Simulation summary

monoclinic Cu₂CdSnO₄ (C2) by rev-vdW-DF2 => length of lattice vector a 7.814 Å, cell parameter along the b axis 8.206 Å, lattice constant c 5.518 Å, volumetric mass density 5.595 g/cm^3, mean nearest-neighbour (NN) spacing 2.005 Å, interaxial angle β in the conventional cell 134.9 degrees
trigonal MgMoF₆ (P3̄1c), ε_biax = +0.8% in the (0001) plane by hybrid DFT (HSE06) => length of lattice vector a 5.109 Å, lattice constant c 9.491 Å, volumetric mass density 3.626 g/cm^3, mean nearest-neighbour (NN) spacing 1.960 Å, smallest first-neighbour distance of fluorine 1.954 Å, longest F bond length in the first coordination shell 2.004 Å
NaAlSe2 (I-42d), +1.6% uniaxial strain along [110] by hybrid DFT (HSE06) => length of lattice vector a 6.603 Å, lattice constant c 9.698 Å, volumetric mass density 3.267 g/cm^3, mean nearest-neighbour (NN) spacing 2.519 Å, smallest first-neighbour distance of sodium 2.905 Å, longest Na bond length in the first coordination shell 2.915 Å
orthorhombic CaLaIrZn (Amm2) by DFT (r2SCAN) => length of lattice vector a 4.137 Å, cell parameter along the b axis 4.176 Å, lattice constant c 11.38 Å, volumetric mass density 7.374 g/cm^3, mean nearest-neighbour (NN) spacing 2.824 Å, smallest first-neighbour distance of calcium 3.073 Å
monoclinic C₂H₁₂B₂N₂ (P2₁/c) by r²SCAN+rVV10 => length of lattice vector a 4.497 Å, cell parameter along the b axis 6.697 Å, lattice constant c 9.608 Å, volumetric mass density 1.110 g/cm^3, mean nearest-neighbour (NN) spacing 1.113 Å, interaxial angle β in the conventional cell 117.6 degrees; vs lab value: a = 4.576, b = 6.811 Å (single crystal, 100 K, single-crystal diffraction, on the paper's own axes)
triclinic C₃H₇PO₂ (P1̄), pressurized to 4 GPa by HSE06+D3 => length of lattice vector a 5.314 Å, cell parameter along the b axis 6.078 Å, lattice constant c 7.257 Å, volumetric mass density 1.634 g/cm^3, mean nearest-neighbour (NN) spacing 1.198 Å, smallest first-neighbour distance of hydrogen 1.084 Å
orthorhombic BaSeBr (Immm) by hybrid DFT (HSE06) => length of lattice vector a 4.638 Å, cell parameter along the b axis 6.217 Å, lattice constant c 15.46 Å, volumetric mass density 4.414 g/cm^3, mean nearest-neighbour (NN) spacing 2.982 Å
monoclinic Cs₂H₂Te (C2/c), ε_biax = +2% in the (010) plane by hybrid DFT (HSE06) => length of lattice vector a 11.33 Å, cell parameter along the b axis 6.146 Å, lattice constant c 11.20 Å, volumetric mass density 3.598 g/cm^3, mean nearest-neighbour (NN) spacing 2.539 Å, smallest first-neighbour distance of cesium 3.669 Å
hexagonal NbMoC₂ (P6̄2m) by DFT (r2SCAN) => length of lattice vector a 5.160 Å, lattice constant c 5.693 Å, volumetric mass density 8.080 g/cm^3, mean nearest-neighbour (NN) spacing 2.225 Å
monoclinic PbGe₂Cl₆ (C2/m), -2% uniaxial strain parallel to [100] by r²SCAN+rVV10 => length of lattice vector a 12.71 Å, cell parameter along the b axis 7.780 Å, lattice constant c 5.961 Å, volumetric mass density 3.354 g/cm^3, mean nearest-neighbour (NN) spacing 2.398 Å, smallest first-neighbour distance of germanium 2.334 Å
tetragonal Mn₃P (I4̄) by DFT (PBEsol) => length of lattice vector a 8.779 Å, lattice constant c 4.366 Å, volumetric mass density 7.728 g/cm^3, mean nearest-neighbour (NN) spacing 2.234 Å; vs lab value: a = 9.179, c = 4.568 Å (tetragonal Ni3P-type, powder, 300 K, X-ray diffraction), density 6.7 g/cm³
orthorhombic NdRu₂CP (Cmcm) by DFT (PBEsol) => length of lattice vector a 3.831 Å, cell parameter along the b axis 10.89 Å, lattice constant c 7.028 Å, volumetric mass density 8.820 g/cm^3, mean nearest-neighbour (NN) spacing 2.135 Å
orthorhombic Ta₃MoSe₈ (Imm2), -0.5% uniaxial strain parallel to [100] by r²SCAN+D3(BJ) => length of lattice vector a 3.400 Å, cell parameter along the b axis 25.84 Å, lattice constant c 5.937 Å, volumetric mass density 8.091 g/cm^3, mean nearest-neighbour (NN) spacing 2.569 Å, smallest first-neighbour distance of molybdenum 2.549 Å
Hf2WAl2Ga (C2/m) by DFT (r2SCAN) => length of lattice vector a 9.043 Å, cell parameter along the b axis 5.253 Å, lattice constant c 5.297 Å, volumetric mass density 10.66 g/cm^3, mean nearest-neighbour (NN) spacing 2.768 Å, interaxial angle β in the conventional cell 124.7 degrees
Ba2CoB2O6 (R-3m) by DFT (r2SCAN) => length of lattice vector a 5.366 Å, lattice constant c 16.41 Å, volumetric mass density 5.492 g/cm^3, mean nearest-neighbour (NN) spacing 1.701 Å, smallest first-neighbour distance of boron 1.387 Å, longest B bond length in the first coordination shell 1.387 Å
orthorhombic KAg₃ZrSe₂S₂ (Cmm2), ε_biax = +2% in the (001) plane by hybrid DFT (HSE06) => length of lattice vector a 8.864 Å, cell parameter along the b axis 9.582 Å, lattice constant c 6.283 Å, volumetric mass density 4.207 g/cm^3, mean nearest-neighbour (NN) spacing 2.590 Å, smallest first-neighbour distance of selenium 2.542 Å
rhombohedral TiNb₃CN₃ (R3m) by DFT (r2SCAN) => length of lattice vector a 3.109 Å, lattice constant c 30.46 Å, volumetric mass density 7.437 g/cm^3, mean nearest-neighbour (NN) spacing 2.161 Å, smallest first-neighbour distance of titanium 2.089 Å, longest Ti bond length in the first coordination shell 2.201 Å
L10 CoPt (P4/mmm), ε_biax = -2.25% in the (001) plane by DFT (PBEsol) => length of lattice vector a 2.595 Å, lattice constant c 3.750 Å, volumetric mass density 16.70 g/cm^3, mean nearest-neighbour (NN) spacing 2.595 Å, smallest first-neighbour distance of platinum 2.595 Å, longest Pt bond length in the first coordination shell 2.624 Å; vs lab value: unstrained CoPt (P4/mmm): a = 2.691, c = 3.684 Å (diffraction); unstrained CoPt (phase not stated): density 15.7 g/cm³ (X-ray density)
orthorhombic GaAl₃P₄ (Pmm2), ε_biax = -0.75% in the (100) plane by DFT (PBEsol) => length of lattice vector a 3.885 Å, cell parameter along the b axis 7.673 Å, lattice constant c 5.415 Å, volumetric mass density 2.825 g/cm^3, mean nearest-neighbour (NN) spacing 2.353 Å, smallest first-neighbour distance of gallium 2.350 Å
orthorhombic Sr₃C (Cmme), pressurized to 1 GPa by DFT (r2SCAN) => length of lattice vector a 6.718 Å, cell parameter along the b axis 21.30 Å, lattice constant c 3.856 Å, volumetric mass density 3.308 g/cm^3, mean nearest-neighbour (NN) spacing 2.906 Å, smallest first-neighbour distance of strontium 2.600 Å
Al7PSb6 (I-4m2) by hybrid DFT (HSE06) => length of lattice vector a 4.292 Å, lattice constant c 42.45 Å, volumetric mass density 4.037 g/cm^3, mean nearest-neighbour (NN) spacing 2.616 Å
tetragonal Sr₂RhCoSi₂ (P4̄m2) by DFT (r2SCAN) => length of lattice vector a 3.984 Å, lattice constant c 9.071 Å, volumetric mass density 4.535 g/cm^3, mean nearest-neighbour (NN) spacing 2.617 Å, smallest first-neighbour distance of strontium 3.217 Å, longest Sr bond length in the first coordination shell 3.384 Å
In2AlN2As (P3m1), -1% biaxial strain in the (0001) plane by DFT (r2SCAN) => length of lattice vector a 3.611 Å, lattice constant c 18.38 Å, volumetric mass density 5.753 g/cm^3, mean nearest-neighbour (NN) spacing 2.113 Å, smallest first-neighbour distance of arsenic 2.341 Å, longest As bond length in the first coordination shell 2.665 Å
MoSi4C5 (R3m) by DFT (PBEsol) => length of lattice vector a 3.087 Å, lattice constant c 39.27 Å, volumetric mass density 4.125 g/cm^3, mean nearest-neighbour (NN) spacing 1.898 Å
tetragonal HgSnSTe (P4/mmm), pressurized to 2 GPa by DFT (r2SCAN) => length of lattice vector a 4.276 Å, lattice constant c 5.649 Å, volumetric mass density 7.699 g/cm^3, mean nearest-neighbour (NN) spacing 2.824 Å, ⟨d⟩ from the Hg site to its 6 NNs 2.957 Å
rhombohedral Sn₂Ge₂Si₃ (R3m) by DFT (r2SCAN) => length of lattice vector a 4.123 Å, lattice constant c 70.80 Å, volumetric mass density 4.463 g/cm^3, mean nearest-neighbour (NN) spacing 2.459 Å
triclinic C₆H₈Cl₆Cu₂N₄ (P1̄), ε_biax = -0.8% in the (001) plane by r²SCAN+D3(BJ) (remark: not the ground state) => length of lattice vector a 3.779 Å, cell parameter along the b axis 9.074 Å, lattice constant c 10.74 Å, volumetric mass density 2.411 g/cm^3, mean nearest-neighbour (NN) spacing 1.430 Å, smallest first-neighbour distance of chlorine 2.062 Å; vs lab value: C6H8Cl6Cu2N4 (P-1): a = 3.878, b = 9.271, c = 10.716 Å (single crystal, 293 K, single-crystal X-ray diffraction, on the paper's own axes)
monoclinic Si (silicon) (C2/m) by DFT (r2SCAN) => length of lattice vector a 13.83 Å, cell parameter along the b axis 3.846 Å, lattice constant c 6.333 Å, volumetric mass density 2.231 g/cm^3, mean nearest-neighbour (NN) spacing 2.338 Å, interaxial angle β in the conventional cell 96.79 degrees; vs lab value: Si (Fd-3m): density 2.3 g/cm³ (298 K, rounded value)
hexagonal Cu₂AlGaO₄ (P6̄m2) by DFT (r2SCAN) => length of lattice vector a 2.905 Å, lattice constant c 22.75 Å, volumetric mass density 5.749 g/cm^3, mean nearest-neighbour (NN) spacing 1.878 Å
hexagonal Ti₃Co₂Au₃ (P6̄2m), pressurized to 2 GPa by DFT (r2SCAN) => length of lattice vector a 6.814 Å, lattice constant c 2.938 Å, volumetric mass density 11.98 g/cm^3, mean nearest-neighbour (NN) spacing 2.569 Å, smallest first-neighbour distance of cobalt 2.515 Å, longest Co bond length in the first coordination shell 2.938 Å
tetragonal Rh₃Ni₃Ru₂Al₈ (P4/mmm), ε_biax = -0.5% in the (001) plane by DFT (r2SCAN) => length of lattice vector a 4.118 Å, lattice constant c 11.92 Å, volumetric mass density 7.418 g/cm^3, mean nearest-neighbour (NN) spacing 2.535 Å, smallest first-neighbour distance of nickel 2.528 Å, longest Ni bond length in the first coordination shell 2.538 Å
Nb3Co4B5C2 (Cmcm) by DFT (PBE) => length of lattice vector a 3.203 Å, cell parameter along the b axis 17.96 Å, lattice constant c 9.047 Å